We ran PET-OMAD-S (machine-learned potential) on Heusler ZrNi2Ga (Fm-3m) (remark: without LO-TO splitting) and found that its top zone-centre optical mode is 222 1/cm. When L12 Ag3Mg (Pm-3m) (-1.6% (001) biaxial strain) is calculated with WC, the density of electronic states g(E) within roughly 0.2 eV on either side of the Fermi level is 0.269 states/eV per atom, the average Fermi velocity is 12.52 10⁵ m/s and the direction-averaged in-plane stress σip (positive for tension) is -0.979 GPa. When Nb2SnC MAX phase (P63/mmc) is calculated with PET-MAD-S 1.6 (machine-learned potential), the volume per atom is 16 Å³ per atom. We ran r2SCAN meta-GGA on galena (PbS) (+3% (001) biaxial strain) and found that its volume per atom is 28 Å³ per atom. In the lab, unstrained PbS (Fm-3m) shows a volume of 25.91 Å³/atom (150 K, diffraction).